Computed values

[HSE06 hybrid DFT] tetragonal Be2Si2C3 in P-4m2: computed energy band gap = 1.07 eV
[r2SCAN meta-GGA] orthorhombic Cu3WAsSe3 in Cmc21, no spin: computed energy band gap = 0.94 eV
[HSE06 hybrid DFT] triclinic SrB7C2N4H3 in P1: computed energy band gap = 3.42 eV
[GW (G0W0@r²SCAN)] trigonal Cd3Si2I6F8 in P-3, start: r²SCAN: computed energy band gap = 4.35 eV
[r2SCAN meta-GGA] orthorhombic Co5Ni7ZnSi12 in Pmm2: computed energy band gap = 0.00 eV
[HSEsol] monoclinic Cs23AlTh12Se36 in Cm: computed energy band gap = 1.54 eV
[DD-r²SCANH with spin-orbit coupling] tetragonal BiOI in P4/nmm: computed energy band gap = 2.21 eV [experimental value: band gap 1.89 eV]
[r2SCAN meta-GGA] tetragonal TiTaReAu in P4/nmm: computed energy band gap = 0.00 eV
[HSE06 hybrid DFT] LiMgBN2 in I-4m2: computed energy band gap = 3.83 eV
[r2SCAN meta-GGA] cubic Tb2CdTe4 in Fd-3m (remark: 4f levels left out): computed energy band gap = 0.31 eV
[HSEsol] orthorhombic SrIn2Se2S2 in Cccm: computed energy band gap = 2.90 eV
[HSE06 hybrid DFT] cubic SrAl2O4 (strontium monoaluminate) in Fd-3m: computed energy band gap = 4.97 eV [experimental value: SrAl2O4 (P21): band gap 6.5 eV]
[r²SCANh] triclinic Lu15MgTi7TaO40 in P1: computed energy band gap = 4.30 eV
[r²SCAN+rVV10] rhombohedral Ba2SrTeO6 in R-3: computed energy band gap = 4.35 eV
[HSE06 with spin-orbit coupling] tetragonal MgBeSi2P4 in I-4: computed energy band gap = 1.95 eV
[HSE06 hybrid DFT] monoclinic Rb3PbLa4Ta5O21 in P21/m: computed energy band gap = 4.98 eV
[r2SCAN meta-GGA] cubic Ti16WRu15 in Fm-3m: computed energy band gap = 0.00 eV
[HSE06 hybrid DFT] orthorhombic LuO(OH) (lutetium oxide hydroxide) in Pnma: computed energy band gap = 6.13 eV
[HSE06 hybrid DFT] orthorhombic BeSc2S4 in Pnma: computed energy band gap = 2.80 eV
[DD-r²SCANH with spin-orbit coupling] cubic HfNiGe in F-43m: computed energy band gap = 0.83 eV
[HSE06 hybrid DFT] tetragonal Ba3SrIn4O10 in P42/mmc: computed energy band gap = 1.54 eV
[r2SCAN meta-GGA] Y15AuTi15MoO56 in R-3m: computed energy band gap = 1.07 eV
[HSE06 hybrid DFT] rhombohedral Sr4Th3Sn2As8 in R-3m: computed energy band gap = 0.06 eV
[HSE06 hybrid DFT] tetragonal Ag2AlBSe4 in I-4: computed energy band gap = 2.35 eV
[DD-RSH-CAM with spin-orbit coupling] cubic BiBO3 (bismuth orthoborate) in P213: computed energy band gap = 5.12 eV
[HSE06 hybrid DFT] Tb3AsSe3 in I4132 (remark: 4f levels left out): computed energy band gap = 0.98 eV
[r2SCAN meta-GGA] cubic RaSnO3 in Pm-3m: computed energy band gap = 1.11 eV
[HSE06 hybrid DFT] tetragonal CsMgTeBr in P-42m: computed energy band gap = 3.41 eV
[r2SCAN meta-GGA] monoclinic LaBiO3 in C2/m: computed energy band gap = 2.40 eV
[HSE06 hybrid DFT] Np2Te3 in Pnma: computed energy band gap = 0.58 eV
[HSE06 hybrid DFT] tetragonal Li2CaGeO4 (lithium calcium germanate) in I-42m: computed energy band gap = 6.18 eV
[HSE06 hybrid DFT] monoclinic Al39AsP40 in Cm: computed energy band gap = 1.95 eV